Calculated properties

Within DD-RSH-CAM with spin-orbit coupling, Cu₃SbSe₃ [#62] (r2SCAN-optimized structure) is found to have a calculated band gap Eg of 1.52 eV. Experiment gives Cu3SbSe3 (Pnma) an optical gap of 0.95 eV (roughly, from a Tauc plot for an indirect gap, at room temperature, by optical absorption, on a powder).
Ag₂NbS₈P₂ [#62] (r2SCAN-optimized structure) was studied in r²SCAN0, where its calculated band gap Eg equals 3.54 eV.
Ba₅B₃O₉F [#62] was studied in PBEsol, where its calculated band gap Eg equals 4.11 eV. As measured, it has an optical gap of 5.42 eV (orthorhombic, Sr5(BO3)3F type, single crystal, 80 K, optical absorption).
Within PBE0, CdTbCsSe₃ [#63] (geometry: r2SCAN-rVV10) (remark: 4f levels left out) is found to have a calculated band gap Eg of 3.76 eV. Experiment gives CdTbCsSe3 (Cmcm) a band gap of 2.67 eV (single crystal, (010) face).
Ag4V2O7 [Pbca] (on the r2SCAN structure) was studied in PBE0, where its calculated band gap Eg equals 3.48 eV.
kesterite ZnCu₂GeS₄ [#82] (r2SCAN-optimized structure) was studied in HSE06 with spin-orbit coupling, where its calculated band gap Eg equals 1.90 eV. Experiment gives it a band gap of 1.85 eV (kesterite, direct).
RbBiGeS4 [P21/c] (on the r2SCAN+rVV10 structure) was studied in TASK, where its calculated band gap Eg equals 2.69 eV. Experimentally, RbBiGeS4 (monoclinic) has a band gap of 2.23 eV.
delta-SnCsI₃ (geometry: r2SCAN-rVV10) was studied in HSE06 with spin-orbit coupling, where its calculated band gap Eg equals 2.52 eV.
hexagonal perovskite Ta₄Ba₅O₁₅ was studied in r²SCAN+rVV10, corrected for spin-orbit coupling, where its calculated band gap Eg equals 3.47 eV. Measurements on it find a band gap of 4.5 eV (powder, diffuse reflectance).
Ba2ZnWO6 [Fm-3m] (on the r2SCAN structure) was studied in CAM-B3LYP, where its calculated band gap Eg equals 7.60 eV.
zinc-blende GaSb [F-43m] was studied in HSE06+D3, where its calculated band gap Eg equals 1.10 eV. When it is measured, the band gap is 0.7 eV (zincblende, 300 K).
perovskite MnEuO₃ was studied in PBE+D3, where its calculated band gap Eg equals 0.00 eV.